Simulation summary

LDA run on TaMoN₂ (space group No. 164), +1.6% (101̄0) biaxial strain finished: density of states within about 0.2 eV of the Fermi energy = 0.402 states/eV per atom, mean Fermi velocity ⟨vF⟩ = 5.942 10⁵ m/s
rVV10 run on WRe₃Se₂Te₆ (space group No. 156) finished: density of states within about 0.4 eV of the Fermi energy = 0.628 states/eV per atom, spin polarisation near the Fermi level = 19.19 %, largest local magnetic moment (spin contribution) = 0.629 Bohr magnetons
GGA-PBE run on Pt₅Pd₂NiSi₈ (space group No. 6), uniaxial strain ∥ [010]: +1.2% finished: distance from platinum to the furthest atom in its first coordination sphere = 2.948 angstrom, mean lateral strain ε_lat = -0.409 %
GGA-PBE run on Sc₃AlO₆ (space group No. 8), uniaxial strain ∥ [010]: +0.8% (remark: doubtful) finished: hole conductivity effective mass (directional harmonic mean) = 2.598 m₀
PET-OMat-S (machine-learned potential) run on TaNbCN (space group P3m1) finished: E_f = -0.40 eV/atom
GGA-PBE run on PtCoSe2 (space group R-3m) (remark: without LO-TO splitting) finished: highest-frequency Γ mode without LO–TO splitting = 281 1/cm
GGA-PBEsol run on MoP (space group P63/mmc), -3% uniaxial strain along [1-100] finished: unit-cell parameter a = 3.138 angstrom, c = 12.84 angstrom, D_calc = 7.557 g/cm3, average nearest-neighbor distance = 2.420 angstrom, minimum distance from P to its nearest neighbors = 2.416 angstrom, distance from phosphorus to the furthest atom in its first coordination sphere = 2.445 angstrom; vs observed: unstrained MoP (hexagonal, P-6m2): density 7.34 g/cm³ (298 K)
GGA-PBE run on BaAlGe (space group No. 187), +1.5% (0001) biaxial strain (remark: without LO-TO splitting) finished: highest-frequency Γ mode without LO–TO splitting = 307 1/cm
WC run on Fe₃Co₃Si₂ (space group No. 160), (0001) plane strained biaxially by -4.5%, remaining dimensions unchanged finished: largest local magnetic moment (spin contribution) = 2.527 Bohr magnetons
rev-vdW-DF2 run on CuSn₅O₆ (space group No. 99), +1.2% (001) biaxial strain finished: atomic volume = 17.3 Å³ per atom
PBE+D3(BJ) run on W₂MoReTe₈ (space group No. 6) finished: E_f = -0.11 eV/atom
rVV10 run on CdSnSe₂Te (space group No. 160) finished: D_calc = 6.200 g/cm3, average nearest-neighbor distance = 2.882 angstrom, unit-cell parameter a = 4.213 angstrom, c = 27.00 angstrom, average of the 3 shortest interatomic distances from the Cd site = 2.726 angstrom
GGA-PBE run on hexagonal WO₃ (space group No. 191), at 10 GPa finished: ΔV/V = -5.115 %
LDA run on SrZn₂N₂ (space group No. 10) finished: density of states within about 0.2 eV of the Fermi energy = 0.205 states/eV per atom
PBE+D3(BJ) run on AgCl (space group No. 186) finished: atomic volume = 26.6 Å³ per atom; vs observed: AgCl (Fm-3m): volume 21.33 Å³/atom (diffraction)
LDA run on SnTiS₂Se₂ (space group No. 10) finished: density of states within about 0.2 eV of the Fermi energy = 0.275 states/eV per atom, Voigt–Reuss–Hill shear modulus = 23.64 GPa, polycrystalline Young's modulus (Hill) = 61.25 GPa, ν_VRH = 0.295
MEAM (force field) run on α-Ti, at 16 GPa finished: atomic volume = 15.7 Å³ per atom; vs observed: Ti (P63/mmc) at ambient pressure: volume 17.66 Å³/atom (diffraction)
EAM (force field) run on TiTa₂Co₉ (space group No. 123) finished: atomic volume = 12.4 Å³ per atom
GGA-PBE run on AlB₅N₆ (space group No. 156), uniaxially strained by +2% along [11̄00], zero transverse strain finished: energy relative to the unstrained structure = 5.499 meV atom⁻¹, uniaxial stress (+ tensile, − compressive) = 13.29 GPa
LAK run on Ge2ZnO3 (space group C2/m) finished: electron effective mass m* = 0.89 m₀
rev-vdW-DF2 run on GeBrI (space group No. 156) finished: D_calc = 4.776 g/cm3, average nearest-neighbor distance = 2.903 angstrom, unit-cell parameter a = 4.135 angstrom, c = 6.561 angstrom, average of the 6 shortest interatomic distances from the Ge site = 2.926 angstrom
r²SCAN run on TiGeO₄ (space group No. 113), keeping the HfGeO₄ lattice finished: electron effective mass m* = 1.75 m₀
HSE06 run on VSe2, sheet, +1% biaxial strain in its plane (remark: not the ground state; doubtful) finished: net magnetic moment μ = 0.34 μB/atom
GGA-PBE run on CoSbS (space group No. 198), uniaxial strain ∥ [001]: -0.5% finished: D_calc = 7.106 g/cm3, average nearest-neighbor distance = 2.387 angstrom, minimum distance from Sb to its nearest neighbors = 2.519 angstrom, distance from antimony to the furthest atom in its first coordination sphere = 2.539 angstrom, mean lateral strain ε_lat = 0.080 %; vs observed: CoSbS (ullmannite type, high-pressure modification, P213): density 7.08 g/cm³ (298 K, X-ray density)